Calculated properties

At the r²SCAN level, MnTaP(101) [Pnma, orthorhombic] shows a γ_surf of 2.47 J/m^2.
At the HSE level, CoAl2O4 [Fd-3m] shows a calculated direct band gap of 5.20 eV, a volumetric mass density of 4.43 g/cm3 and a ΔE vs. competing phases of -60 meV per atom. Experiment gives CoAl2O4 (Fd-3m) a density of 4.37 g/cm³ (cubic). Experiment gives CoAl2O4 (Fd-3m) a band gap of 3.9 eV (powder, nanostructure, diffuse reflectance).